Computed values

CsGa7 (R-3m) by DFT-r2SCAN -> bulk resistivity at room temperature 100.0 μΩ cm
orthorhombic YPdGa (Pnma, #62) by DFT-r2SCAN -> bulk resistivity at room temperature 44.0 μΩ cm
tetragonal Ti₄WIr₃ (I4/mmm, #139) by DFT-r2SCAN -> bulk resistivity at room temperature 33.0 μΩ cm
rhombohedral Y₂Ga₂Te (R3̄m, #166) by DFT-r2SCAN -> bulk resistivity at room temperature 28.0 μΩ cm
tetragonal SrIr₂Ge₂ (I4/mmm, #139) by PBEsol+SOC -> bulk resistivity at room temperature 19.0 μΩ cm
cubic Ho₄Rh₇Ge₆ (Im3̄m, #229) by DFT-r2SCAN -> bulk resistivity at room temperature 51.0 μΩ cm
tetragonal Sc₃MgZn₄ (I4/mmm, #139) by DFT-r2SCAN -> bulk resistivity at room temperature 25.0 μΩ cm
AlB2-type yttrium diboride by DFT-r2SCAN -> bulk resistivity at room temperature 15.0 μΩ cm [measured: resistivity 39 μΩ cm (300 K)]
rhombohedral Sc₈C₃N (R3̄m, #166) by DFT-r2SCAN -> bulk resistivity at room temperature 29.0 μΩ cm
tetragonal ScCrRh₄Al₂ (P4/mmm, #123) by DFT-PBEsol -> bulk resistivity at room temperature 85.0 μΩ cm
cubic Fe₇Co (Im3̄m, #229) by DFT-PBEsol -> bulk resistivity at room temperature 7.5 μΩ cm
LaHf2Ir2 (I4/mmm) by PBEsol+SOC -> bulk resistivity at room temperature 50.0 μΩ cm